Simulation summary

compound	space group	case	theory	remark	result	lab value
InGaNAs	-	(11-20) surface slab, with a thickness of about 7 Å, orientation given in the ordered crystal's own axes	PBE	-	valence band maximum below the vacuum level 4.59 eV	-
(10-10) wurtzite copper(I) chloride surface	#186	film 6.6 angstroms in thickness	PBE	-	CBM depth below vacuum 4.02 eV	-
TiSi2O6	#21	-	PBEsol	-	lattice parameter a 5.175 angstrom; b-axis lattice constant 9.455 angstrom; lattice parameter c 5.842 angstrom	-
Ba2PdO3	Immm	(010) surface, 4.1 Å film	PBE	-	CBM depth below vacuum 2.30 eV	-
(11-20) GeSi5 surface	#156	H-passivated thin film, t = 7.8 Å	r2SCAN	-	calculated lowest direct band-gap energy E_dir 1.466 eV	-
CsMn2P2	#139	-	SevenNet-0 (machine-learned potential)	-	atomic volume 21.8 Å^3/atom	volume = 23.87 Å³/atom (diffraction)
MnFe6	C2/m	(100) surface, 13.3 Å film	PBE	-	avg. NN distance rNN 2.439 angstrom; film thickness (nucleus to nucleus) 12.49 angstrom; shortest interatomic distance d_min 2.385 angstrom	-
Ti	Fm-3m	(111) surface, 14.2 Å film	vdW-DF-cx	doubtful: it includes the strain energy of another functional's geometry	surface formation energy 2.10 J/m2	Ti (P63/mmc): mean surface energy = 1.7 J/m²
β-tin-type InSb	I-4m2	(100) surface, 17.4 Å film	PBEsol	-	avg. NN distance rNN 2.969 angstrom; film thickness (nucleus to nucleus) 14.81 angstrom; shortest interatomic distance d_min 2.959 angstrom	-
Bi3SbSeSTe4	-	2D sheet	PBEsol	-	lattice parameter a 4.203 angstrom; b-axis lattice constant 7.299 angstrom; geometric thickness (center to center of the outermost atoms) 7.451 angstrom	-
zinc-blende copper(I) bromide	-	substitutional Ni on the Cu site (NiCu), substituted fraction x = 1/16	PBEsol	-	substitutional energy 1.03 eV	-
(001) TiMoSi4 surface	#13	film 5.9 angstroms in thickness	LDA	doubtful: it includes the strain energy of another functional's geometry	surface formation energy 2.31 J/m2	-
Mg2ZnCd3O6	#8	-	PBEsol	-	calculated density 5.444 g/cc; avg. NN distance rNN 2.026 angstrom; lattice parameter a 12.62 angstrom; b-axis lattice constant 3.400 angstrom; lattice parameter c 8.025 angstrom; conventional unit cell angle β 104.2 deg	-
fcc copper	-	-	MEAM (force field)	-	atomic volume 11.8 Å^3/atom	volume = 11.81 Å³/atom (diffraction)
fluorite-type Al2Cu	#225	-	r2SCAN	-	DOS near EF (about ±0.2 eV) 0.269 states/eV per atom; average Fermi velocity 11.86 10⁵ m/s	-
Li2AgSn2	-	(001) surface slab, with a thickness of about 10 Å, orientation given in the ordered crystal's own axes	revPBE	-	work function 3.82 eV	-
(100) Hf4CP4 surface	#139	film 4.5 angstroms in thickness	PBEsol	-	calculated electronic band gap 0.64 eV	-
(11-20) PbSnSSe surface	#160	film 8.5 angstroms in thickness	LDA	-	calculated lowest direct band-gap energy E_dir 1.099 eV	-
PbSnO2	#99	2D sheet, number of layers: 1	LDA	doubtful	CBM depth below vacuum 2.02 eV	-
PdMg3	Pm-3m	-	PBEsol	-	lattice parameter a 4.158 angstrom; calculated density 4.143 g/cc; avg. NN distance rNN 2.940 angstrom; shortest interatomic distance d_min 2.940 angstrom	-
HfZr7C2N6	#6	-	PBEsol	-	E_form -1.74 eV atom⁻¹	-
cubic BaCl2	Fm-3m	(111) surface, 8.4 Å film	r2SCAN	-	avg. NN distance rNN 3.149 angstrom; film thickness (nucleus to nucleus) 6.396 angstrom; shortest interatomic distance d_min 3.129 angstrom	-
(001) CoNiAl2 surface	#4	film 4.6 angstroms in thickness	r2SCAN	-	avg. NN distance rNN 2.340 angstrom; film thickness (nucleus to nucleus) 3.022 angstrom; shortest interatomic distance d_min 2.331 angstrom	-
Ga2AlN3	Immm	-	r2SCAN	-	calculated max. energy gap near EF 1.930 eV; calculated HOMO-LUMO gap 1.930 eV	Ga2AlN3 (alloy, P63mc): band gap = 4.09 eV (film, photoluminescence peak)